DFT results

* monoclinic CsGaSe$_{2}$ (space group C2/c), external pressure of 1 GPa: r2SCAN50 computed band gap 6.02 eV
* cubic MgSc$_{2}$Al (space group Fm$\bar{3}$m): LDA electronic density of states near the Fermi level (within about 0.2 eV) 0.645 states/eV per atom, mean Fermi velocity ⟨v$_{F}$⟩ 3.016 10⁵ m/s, G$_{H}$ 45.84 GPa, Young's modulus (Voigt–Reuss–Hill average) 113.6 GPa, elastic constant C$_{11}$ 98.16 GPa, elastic constant C$_{12}$ 59.94 GPa
* tetragonal CaCdO$_{2}$ (space group P4/mmm): vdW-DF-cx lowest Γ-point phonon frequency excluding acoustic modes (imaginary reported as negative) 129.9 cm⁻¹
* tetragonal Mg$_{2}$AgInSe$_{4}$ (space group I$\bar{4}$2m): optB86b-vdW electron effective mass 0.13 m₀
* Cs4Sn3PbSb4 (space group P3m1), -2.4% biaxial strain in the (10-10) plane, other dimensions held: r2SCAN computed direct band gap 0.523 eV
* orthorhombic CoB (space group Pnma): PBEsol+SOC electronic density of states near the Fermi level (within about 0.2 eV) 0.210 states/eV per atom
* tetragonal Bi$_{3}$O$_{4}$Cl (space group P4/mmm), cell parameters taken from Bi$_{3}$O$_{4}$Br: r2SCAN (remark: without LO-TO splitting) ω$_{max}$(Γ) 500 cm⁻¹
* monoclinic TaNbMo$_{2}$ (space group Pm): PET-OMat-S (machine-learned potential) E$_{form}$ -0.08 eV/atom
* tetragonal In$_{4}$AlPAs$_{4}$ (space group I$\bar{4}$m2): r2SCAN (remark: without LO-TO splitting) ω$_{max}$(Γ) 352 cm⁻¹
* alpha-SnS, external pressure of 3 GPa: PBEsol G$_{H}$ 32.11 GPa, Young's modulus (Voigt–Reuss–Hill average) 81.17 GPa, Voigt-Reuss-Hill Poisson ratio ν$_{VRH}$ 0.264, longitudinal acoustic velocity (polycrystalline average) 4.197 km/s, polycrystalline transverse sound velocity 2.377 km/s [observed: SnS (Pnma) at ambient pressure: shear modulus 23.11 GPa (polycrystal, 97% dense, ultrasonic speeds), Young's modulus 39.6 GPa (ultrasonic pulse echo), Poisson's ratio 0.37 (ultrasonic pulse echo), longitudinal speed of sound 3715 m/s (ultrasonic pulse echo), transverse speed of sound 1701 m/s (ultrasonic pulse echo)]
* triclinic Ca$_{2}$V$_{2}$O$_{7}$ (space group P$\bar{1}$): PBEsol (remark: without LO-TO splitting) ω$_{max}$(Γ) 926 cm⁻¹
* rhombohedral Be$_{3}$CdZn$_{3}$S$_{7}$ (space group R3m): r2SCAN+D3(BJ)-ATM harmonic average of the effective mass of holes over crystal directions 0.799 m₀